{"formula": "CaMnO3", "sg": "Pnma", "xc": "r2SCAN+U", "remark": "without scattering by spins", "lattice thermal conductivity along a at 300 K by the Boltzmann equation in r2SCAN+U [W/(m K)]": 8.94, "lattice thermal conductivity along b at 300 K by the Boltzmann equation in r2SCAN+U [W/(m K)]": 8.87, "lattice thermal conductivity along c at 300 K by the Boltzmann equation in r2SCAN+U [W/(m K)]": 8.48, "lattice thermal conductivity in its best direction at 300 K by the Boltzmann equation in r2SCAN+U [W/(m K)]": 8.94, "mean lattice thermal conductivity with one isotope of each element at 300 K by the Boltzmann equation in r2SCAN+U [W/(m K)]": 8.82, "experiment": "thermal conductivity = 4.15 W/(m K) (295 K), thermal conductivity = 3.5 W/(m K) (polycrystal, 295 K)"}
{"formula": "rhombohedral KBO2 (potassium metaborate)", "sg": "No. 167", "xc": "r²SCAN", "lattice thermal conductivity in its best direction at 300 K by the Boltzmann equation in r2SCAN [W/(m K)]": 1.13}
{"formula": "monoclinic HgGa4Sb4Te", "sg": "No. 8", "xc": "r2SCAN+rVV10", "magnetic moment [μB/atom]": 0.00}
{"formula": "monoclinic HgMoO4 (mercuric molybdate)", "sg": "No. 15", "xc": "the Bethe-Salpeter equation for an X-ray absorption spectrum (on r2SCAN's bands)", "remark": "at one of O's 2 sites", "cross-section at the first peak of the O K edge by the Bethe-Salpeter equation [Mb]": 1.88}
{"formula": "hexagonal nickel palladium germanide (NiPdGe)", "sg": "No. 189", "xc": "r²SCAN", "volume [Å³/atom]": 13.4}
{"formula": "In8SiO14", "sg": "Pmc21", "xc": "r2SCAN with independent particles and HSE06's gap, at 589 nm", "birefringence at 589 nm, if that lies below the direct gap": 0.003, "refractive index at 589 nm, if that lies below the direct gap": 1.95}
{"formula": "orthorhombic niobium molybdenum boride (NbMoB3)", "sg": "No. 63", "xc": "r²SCAN", "volume [Å³/atom]": 9.7}
{"formula": "monoclinic platinum bismuth selenide (Pt3Bi2Se2)", "sg": "No. 12", "xc": "r²SCAN", "formation energy [eV/atom]": -0.33}
{"formula": "h-TiAl2", "xc": "r²SCAN", "shear modulus [GPa]": 90, "Young's modulus [GPa]": 215}
{"formula": "tetragonal intermetallic Zr4TcZn3", "sg": "No. 123", "xc": "G0W0@r2SCAN", "lifetime of electrons at 2 eV by G0W0 [fs]": 6.9, "inelastic mean free path of electrons at 2 eV by G0W0 [nm]": 2.0, "inelastic mean free path of electrons at 5 eV by G0W0 [nm]": 0.5, "lifetime of holes at 2 eV by G0W0 [fs]": 5.2, "inelastic mean free path of holes at 2 eV by G0W0 [nm]": 1.3}
{"formula": "orthorhombic intermetallic Mg2Pt4Al3", "sg": "No. 64", "case": "spin-restricted", "xc": "r²SCAN", "volume [Å³/atom]": 16.3}
{"formula": "monoclinic scandium nitride (Sc6N5)", "sg": "No. 12", "xc": "r²SCAN", "magnetic moment [μB/atom]": 0.00}
{"formula": "Zr4SiC3", "sg": "P63/mmc", "xc": "r²SCAN", "redness a* less yellowness b*": -1.9}
{"formula": "AuInSe2", "sg": "I-42m", "xc": "r²SCAN", "formation energy [eV/atom]": -0.47}
{"formula": "monoclinic wolframite scandium orthoniobate", "xc": "MPB, on r2SCAN with the gap of HSE06", "shortest wavelength at which a waveguide's dispersion is anomalous [nm]": 589}
{"formula": "monoclinic yttrium hafnium nitride (Y5HfN4)", "sg": "No. 12", "xc": "Eliashberg theory (on r2SCAN's linear response, with PBEsol's spin-orbit correction)", "Sommerfeld coefficient γ in r2SCAN, with any correction for spin-orbit coupling [mJ/(mol K²)]": 8.86, "superconducting temperature by anisotropic Eliashberg theory in r2SCAN, with any correction for spin-orbit coupling [K]": 0.0, "electron-phonon coupling λ": 0.28, "superconducting temperature by isotropic Eliashberg theory [K]": 0.0, "product of λ and the phonons' mean square energy in r2SCAN, with any correction for spin-orbit coupling [meV²]": 317, "logarithmic mean energy of the phonons that couple in r2SCAN, with any correction for spin-orbit coupling [meV]": 25.8}
{"formula": "monoclinic Hg3HfS2Cl6", "sg": "No. 14", "xc": "r2SCAN+rVV10", "bulk modulus [GPa]": 26}
{"formula": "orthorhombic BiVO4 (bismuth vanadium tetraoxide)", "sg": "No. 52", "xc": "DD-r2SCANH with spin-orbit coupling", "excess of the least direct gap over the band gap by DD-r2SCANH [eV]": 0.19}
{"formula": "orthorhombic AgAlSeS", "sg": "No. 24", "case": "start: r²SCAN, carriers: holes", "xc": "G0W0@r2SCAN", "hole mass by G0W0, in the lightest direction [mₑ]": 1.14, "hole mass by G0W0, in the heaviest direction [mₑ]": 1.46, "assured density-of-states mass of the holes by G0W0 [mₑ]": 1.36, "complexity factor of the holes by G0W0": 1.3, "assured complexity factor of the holes by G0W0": 1.1}
{"formula": "Y3SnN", "sg": "Pm-3m", "xc": "r²SCAN", "formation energy [eV/atom]": -1.20}
{"formula": "n = 2 Ruddlesden–Popper Sr3Ti2O7", "xc": "r²SCAN", "lattice thermal conductivity in its best direction at 300 K by the Boltzmann equation in r2SCAN [W/(m K)]": 5.73}
{"formula": "rhombohedral hafnium tantalum carbide (HfTaC2)", "sg": "No. 166", "xc": "r²SCAN", "density [g/cm³]": 13.58, "energy above competing phases [meV/atom]": -14, "cohesive energy [eV/atom]": 8.32, "states at Fermi level [per eV per atom]": 0.27, "experiment": "Ta0.5Hf0.5C (alloy, rock salt, Fm-3m): density = 13.6 g/cm³ (X-ray diffraction)"}
{"formula": "monoclinic NaMgBO3", "sg": "No. 12", "xc": "r²SCAN", "volume [Å³/atom]": 9.9, "experiment": "NaMgBO3 (C2/c): volume = 10.02 Å³/atom (295 K, diffraction)"}
{"formula": "Li2Pt2Sn", "sg": "P-3m1", "case": "(0001) surface", "xc": "r2SCAN+rVV10", "surface energy [J/m2]": 0.62}
{"formula": "Ag2BeSiS4", "sg": "I-4", "xc": "r2SCANh", "volume [Å³/atom]": 19.1}
{"formula": "tetragonal ZnGa2S4 (zinc gallium sulfide)", "sg": "No. 111", "case": "(0 0 1) slab", "xc": "r²SCAN", "surface energy [J/m2]": 0.61}
{"formula": "hexagonal zirconium niobium aluminum carbide (ZrNb2AlC2)", "sg": "No. 194", "xc": "r²SCAN", "volume [Å³/atom]": 14.1}
{"formula": "orthorhombic EuAl2S4 (europium thioaluminate)", "sg": "No. 70", "xc": "time-dependent r2SCAN", "main peak of electron energy loss by TDDFT [eV]": 18.0}
{"formula": "orthorhombic hafnium silicide (Hf3Si)", "sg": "No. 63", "case": "(0 0 1) slab", "xc": "r²SCAN", "surface energy [J/m2]": 2.18}
{"formula": "Fe4Ni5", "sg": "I4/mmm", "xc": "PBEsol", "mean spin polarisation of a current that phonons alone scatter [%]": 98, "largest spin polarisation along any direction of a current that phonons alone scatter [%]": 98, "size of the mean spin polarisation of a current that phonons alone scatter [%]": 98, "phonon-limited resistivity at 300 K along the best direction [μΩ cm]": 2.64}
{"formula": "monoclinic Ge2AsS2", "sg": "No. 12", "xc": "r²SCAN", "field gradient Vzz at As [10²¹ V/m²]": 5.04, "asymmetry η of the gradient at As": 0.63, "quadrupole resonance frequency of ⁷⁵As [MHz]": 20.2, "quadrupole coupling of ⁷⁵As [MHz]": 37.9}
{"formula": "tetragonal yttrium rhodium gallium germanide (YRhGa3Ge)", "sg": "No. 139", "case": "(0 0 1) slab", "xc": "r²SCAN", "surface energy [J/m2]": 0.87}